PdSe in P4$_{2}$/mbc, at the r²SCAN equilibrium geometry | HLE17 | calculated energy gap: 0.32 eV [experiment: PdSe (P42/m): band gap 0.2 eV (thermal gap)]
BiSeI in Pnma | r2SCAN+rVV10 | calculated energy gap: 1.81 eV [experiment: band gap 1.29 eV (powder, diffuse reflectance)]
rock-salt AgBr in Fm-3m | r2SCAN+D3 | calculated energy gap: 1.29 eV [experiment: band gap 2.7 eV (indirect)]
CdYCsSe$_{3}$ in Cmcm, using the r2SCAN-rVV10 relaxed structure | QSGW with the vertex | calculated energy gap: 3.98 eV [experiment: optical gap 2.54 eV (for light along the 11.1 Å axis, at an unstated temperature, by optical absorption, on a single crystal)]
cubic Sc$_{2}$O$_{3}$, at the r²SCAN equilibrium geometry | B3LYP | calculated energy gap: 5.96 eV [experiment: band gap 5.7 eV]
rock-salt GdAs | rev-vdW-DF2 | calculated energy gap: 0.00 eV
wurtz-stannite CdCu$_{2}$SiS$_{4}$, at the r²SCAN equilibrium geometry | HSE06 hybrid DFT | calculated energy gap: 2.33 eV [experiment: band gap 2.45 eV (wurtz-stannite, 300 K, indirect)]
K4Nb6O17 in Pna21, on the r2SCAN structure | r2SCAN0 | calculated energy gap: 5.40 eV [experiment: band gap 3.3 eV (layered photocatalyst)]